Computed values

When BaSrMgB2O6 (Cm) is calculated with DFT (r2SCAN), the calculated density is 4.623 g cm⁻³, the mean NN distance is 1.678 Å, the lattice parameter a is 9.230 Å, the b lattice parameter is 5.222 Å, the unit-cell parameter c is 6.206 Å and the angle β between the conventional lattice vectors a and c is 118.2 °.
We ran DFT (r2SCAN) on β-Nb2N (P-31m) and found that its lowest zone-centre optic mode frequency (negative when imaginary) is 151.9 cm^-1.
We ran MACE-MPA-0 (machine-learned potential) on MgCuZn2 (Cmmm) and found that its VRH shear modulus G is 31.01 GPa, its VRH Young's modulus is 80.86 GPa, its isotropic Poisson ratio (VRH) is 0.304, its isotropic aggregate V_P is 4.261 km/s, its transverse acoustic velocity v_T in polycrystalline form is 2.262 km/s and its elastic Debye temperature θ_D is 305.4 K.
When Cs2P2S5O (Imm2) is calculated with HSE06+BSE, the exciton binding energy (lowest direct state) is 1.652 eV and the E_opt (first bright exciton) is 2.886 eV.
When Sc2PAs (R-3m) is calculated with PET-OMAD-S (machine-learned potential), the cell volume per atom is 19.0 Å3/atom.
When HfRu4VN6 (P3m1) is calculated with DFT (r2SCAN), the calculated density is 9.827 g cm⁻³, the mean NN distance is 2.036 Å, the lattice parameter a is 3.149 Å, the unit-cell parameter c is 14.13 Å and the average distance from the Ru site to its 6 nearest neighbors is 2.191 Å.
We ran DFT (r2SCAN) on YIn3GaN5 (R3m) and found that its lowest zone-centre optic mode frequency (negative when imaginary) is 39.64 cm^-1, its average lattice thermal conductivity at 300 K is 29.92 W/(m K), its phonon thermal conductivity perpendicular to the c-axis at 300 K is 36.67 W/(m K) and its κ_l,avg (300 K, no isotope scattering) is 30.27 W/(m K).
We ran HSEsol on Mg3ZnCd (Cm) and found that its cell volume per atom is 20.7 Å3/atom.
When ScHBrI (P63mc) is calculated with r2SCAN+D3(BJ), the conduction-band effective mass is 1.37 m₀.
When Al4N2PSb (Cm) is calculated with hybrid DFT (HSE06), the density of states N(E) averaged over approximately E_F ± 0.2 eV is 0.163 states/eV per atom.
When Ti6WO12 (R-3) is calculated with DFT (PBEsol), the cell volume per atom is 10.2 Å3/atom.
We ran r2SCAN+rVV10 on Ti2Mo2Se5Te3 (P3m1) (+1% biaxial strain parallel to (0001)) and found that its calculated energy gap is 0.00 eV.
When KNaTl2O2 (Cm) is calculated with DFT (LDA), the cell volume per atom is 20.1 Å3/atom.
We ran hybrid DFT (HSE06) on K3NaZn2Se4 (Cm) and found that its conduction-band effective mass is 0.24 m₀.
When Pt3Pd3Ge2Si (P-6) is calculated with DFT (PBEsol), the electron-phonon resistivity at 300 K is 21.5 μΩ cm.
We ran PET-OMat-S (machine-learned potential) on In4GaSb5 (R3m) and found that its VRH shear modulus G is 17.72 GPa, its VRH Young's modulus is 46.17 GPa, its elastic constant C11 is 65.93 GPa, its elastic constant C12 is 27.71 GPa, its elastic constant C13 is 22.10 GPa and its elastic constant C33 is 75.00 GPa.
We ran PET-OMAD-S (machine-learned potential) on SrCa4CdS6 (C2/m) and found that its cell volume per atom is 22.6 Å3/atom.
When MgZnO2 (P4/mmm) is calculated with B3LYP, the calculated smallest direct gap is 5.072 eV. In the lab, MgZnO2 (alloy, P63mc) shows a band gap of 4.5 eV (film).
When HfTi4MoN6 (P4/mmm) is calculated with AM05, the density of states N(E) averaged over approximately E_F ± 0.4 eV is 0.482 states/eV per atom.
When MgScPtAu (F-43m) is calculated with hybrid DFT (HSE06), the heat of formation is -0.97 eV atom⁻¹.
When Ti4Ru (R-3m) is calculated with PET-OMat-S (machine-learned potential), the VRH shear modulus G is 55.27 GPa, the VRH Young's modulus is 145.4 GPa, the elastic constant C11 is 208.5 GPa, the elastic constant C12 is 99.06 GPa, the elastic constant C13 is 85.86 GPa and the elastic constant C33 is 225.4 GPa.
We ran SG4 on ZnGeAs2 (Pna21) and found that its cell volume per atom is 22.3 Å3/atom. In experiments on ZnGeAs2 (I-42d), the volume is 22.40 Å³/atom (diffraction).
When V2PdGa (P4/mmm) is calculated with WC, the density of states N(E) averaged over approximately E_F ± 0.2 eV is 0.941 states/eV per atom and the Fermi velocity averaged over the Fermi surface is 3.289 10⁵ m/s.
When body-centered cubic W is calculated with r2SCAN+rVV10, the cell volume per atom is 15.7 Å3/atom. As measured, it has a volume of 15.85 Å³/atom (298 K, diffraction).